First-principles data

compound  symmetry  theory  calculated band gap Eg [eV]  expt.
CrSeI  I41md  r2SCAN meta-GGA  0.68  -
3R-AgInO2  -  r2SCAN meta-GGA  0.73  optical gap = 1.9 eV (optical onset)
ScMnSi  P-62m  r2SCAN meta-GGA  0.00  -
CoFe2CrO6  R32  r2SCAN+U  1.71  -
Ag3CuF6  I4/m  HSE06 hybrid DFT  1.84  -
La2PdTe3  P3m1  DFT (PBE)  0.91  -
Ni3P4S2  P21/c  HSE06 hybrid DFT  2.15  -
Li3Sc2As3  R-3m  HSE06 hybrid DFT  0.00  -